First-principles data

MgBe2Te3 [Cmc2_1, No. 36], temperature: 300 by HSE06 hybrid DFT → lattice thermal conductivity along c at 300 K by the Boltzmann equation in HSE06 19.06 W/(m K)
CaAs2P [P-1, No. 2], temperature: 300 by HSE06 hybrid DFT → lattice thermal conductivity along c at 300 K by the Boltzmann equation in HSE06 4.38 W/(m K)
chalcopyrite cadmium silicon arsenide, temperature: 300 by HSE06 hybrid DFT → lattice thermal conductivity along c at 300 K by the Boltzmann equation in HSE06 7.84 W/(m K)
ScAl3N4 [Amm2, No. 38], temperature: 300 by HSE06 hybrid DFT → lattice thermal conductivity along c at 300 K by the Boltzmann equation in HSE06 72.89 W/(m K)
Th2(CN2)N2 [P-3m1], temperature: 300 by HSE06 hybrid DFT → lattice thermal conductivity along c at 300 K by the Boltzmann equation in HSE06 4.88 W/(m K)
LaBi2O4Cl [P4/mmm, No. 123], temperature: 300 by HSE06 hybrid DFT → lattice thermal conductivity along c at 300 K by the Boltzmann equation in HSE06 0.71 W/(m K)
CuMg2AlS4 [I-42m, No. 121], temperature: 300 by HSE06 hybrid DFT → lattice thermal conductivity along c at 300 K by the Boltzmann equation in HSE06 5.57 W/(m K)
low quartz (silicon dioxide), temperature: 300 by HSE06 hybrid DFT → lattice thermal conductivity along c at 300 K by the Boltzmann equation in HSE06 6.24 W/(m K) [measured: thermal conductivity 10.4 W/(m K) (single crystal, along c, 300 K, TPRC recommended value from compiled measurements)]
Na3AlAs2 [Ibam, No. 72], temperature: 300 by HSE06 hybrid DFT → lattice thermal conductivity along c at 300 K by the Boltzmann equation in HSE06 1.32 W/(m K)
2H-tin(IV) sulfide, temperature: 300 by HSE06+D3 → lattice thermal conductivity along c at 300 K by the Boltzmann equation in HSE06 3.24 W/(m K) [measured: SnS2 (P-3m1): thermal conductivity 3.45 W/(m K) (nanostructure, 16 nm, in the basal plane, 295 K, microfabricated thermoelectric measurement platform)]
ZnBeO2 [Pna2_1, No. 33], temperature: 300 by HSE06 hybrid DFT → lattice thermal conductivity along c at 300 K by the Boltzmann equation in HSE06 23.92 W/(m K), rise in the lattice thermal conductivity in HSE06 at 300 K with one isotope of each element 4.8 %
Sc2GeTe4 [C2/m, No. 12], temperature: 300 by HSE06 hybrid DFT → lattice thermal conductivity along c at 300 K by the Boltzmann equation in HSE06 0.99 W/(m K)
Sr3Sn2O7 [Cmc2_1, No. 36], temperature: 300 by HSE06 hybrid DFT → lattice thermal conductivity along c at 300 K by the Boltzmann equation in HSE06 3.09 W/(m K)
mercury indium sulfide [Fd-3m, No. 227], temperature: 300 by HSE06 hybrid DFT → lattice thermal conductivity along c at 300 K by the Boltzmann equation in HSE06 1.90 W/(m K)
CaPbTe2 [P4/mmm], temperature: 300 by HSE06 hybrid DFT → lattice thermal conductivity along c at 300 K by the Boltzmann equation in HSE06 2.42 W/(m K)
Cd2SeS [R3m, No. 160], temperature: 300 by HSE06 hybrid DFT → lattice thermal conductivity along c at 300 K by the Boltzmann equation in HSE06 10.17 W/(m K)
Ag2ZnGeTe4 [I-4, No. 82], temperature: 300 by HSE06 hybrid DFT → lattice thermal conductivity along c at 300 K by the Boltzmann equation in HSE06 1.61 W/(m K)
Ba8In8O19 [Cm, No. 8], temperature: 300 by HSE06 hybrid DFT → lattice thermal conductivity along c at 300 K by the Boltzmann equation in HSE06 1.78 W/(m K)
AgIn2SbTe2 [I-4m2, No. 119], temperature: 300 by HSE06 hybrid DFT → lattice thermal conductivity along c at 300 K by the Boltzmann equation in HSE06 2.16 W/(m K)
Mg2AlAsN4 [Pmn21], temperature: 300 by HSE06 hybrid DFT → lattice thermal conductivity along c at 300 K by the Boltzmann equation in HSE06 74.18 W/(m K)
AlSiCN [P3m1, No. 156], temperature: 300 by HSE06 hybrid DFT → lattice thermal conductivity along c at 300 K by the Boltzmann equation in HSE06 240.46 W/(m K)
Hf2TiO6 [Pbcn, No. 60], temperature: 300 by HSE06 hybrid DFT → lattice thermal conductivity along c at 300 K by the Boltzmann equation in HSE06 5.06 W/(m K)
PdTeBr2 [P-1, No. 2], temperature: 300 by HSE06+D3 → lattice thermal conductivity along c at 300 K by the Boltzmann equation in HSE06 1.09 W/(m K)
BaW2O4(PO4)2 [P2_1/c, No. 14], temperature: 300 by HSE06 hybrid DFT → lattice thermal conductivity along c at 300 K by the Boltzmann equation in HSE06 2.02 W/(m K)